Calculated properties

Compound	Space group	Case	Functional	Remark	Result	observed
PdPtTe2	#164	-	PET-OMAD-S (machine-learned potential)	-	mean atomic volume 21.4 Å^3/atom	-
SrCaO2	#187	uniaxial strain ∥ [1-100]: +2%, transverse dimensions constant	WC	doubtful	electron effective mass 0.78 m0	-
Ge2BiSbTe5	#8	-	r2SCAN meta-GGA	-	cell length a 13.68 Å; b-axis length 6.129 Å; unit-cell parameter c 9.642 Å; density ρ 6.273 g/cm^3; average nearest-neighbor distance ⟨d_NN⟩ 2.818 Å; cell angle beta (conventional cell) 133.1 degrees	-
AlB2-type MoB2	-	-3% biaxial strain in (0001), no Poisson relaxation	PET-OMAD-S (machine-learned potential)	-	softest optical mode frequency at q = 0 (negative if unstable) 351.6 cm^-1	-
η2-AlCu	C2/m	+4.5% uniaxial strain along [001]	r2SCAN meta-GGA	-	mean atomic volume 14.0 Å^3/atom	unstrained AlCu (C2/m): volume = 14.03 Å³/atom (diffraction)
AlNbC2	#174	-	PET-OMat-S (machine-learned potential)	-	elastic constant C11 171.6 GPa; elastic constant C12 155.1 GPa; elastic constant C13 131.0 GPa; elastic constant C33 404.9 GPa; elastic constant C44 -57.99 GPa	-
Cs2MnS2	#72	[001] axis strained uniaxially by +1%	DFT (PBE)	-	highest spin magnetic moment among all atomic sites 4.091 μ_B; strain energy 0.408 meV/atom; uniaxial tensile stress (negative in compression) 0.380 GPa	-
Cr2VWMn4	#166	+1.5% equibiaxial strain in (0001)	revPBE	-	density of states N(E) averaged over approximately E_F ± 0.2 eV 1.340 states/eV per atom	-